| Formula | Symmetry | Theory | Remark | Result | measured |
|---|---|---|---|---|---|
| pyrochlore AgSbO3 | - | BLYP | - | lattice parameter a 10.552 Å | a = 10.32 Å (pyrochlore type, X-ray powder diffraction) |
| K3Ta2AsS11 | Cc | PBE+D3 | - | cell volume per atom 23.9 A^3/atom | volume 24.22 Å³/atom (100 K, diffraction) |
| θ-CuAl2 | I4/mcm | MS2 | - | ΔEf -0.19 eV atom⁻¹ | formation enthalpy -40.2 kJ/mol (θ) |
| SrAuSi3 | I4mm | r²SCAN | - | ΔEf -0.38 eV atom⁻¹ | - |
| LiF | Fm-3m | SCAN | - | lattice parameter a 3.986 Å | a = 4.026 Å |
| Y5Pb3 | P6_3/mcm | vdW-DF3-opt2 | - | total magnetic moment per atom 0.00 μ_B/atom | - |
| delafossite CuFeO2 | - | B3LYP | without LO-TO splitting | highest-frequency Γ mode without LO–TO splitting 672 cm-1 | highest zone-centre phonon 692 cm⁻¹ (delafossite 3R rhombohedral, single crystal, 300 K, polarized micro-Raman) |
| NaIn(TeO3)2 | Pbca | HSEsol | - | cell volume per atom 14.6 A^3/atom | volume 14.96 Å³/atom (298 K, diffraction) |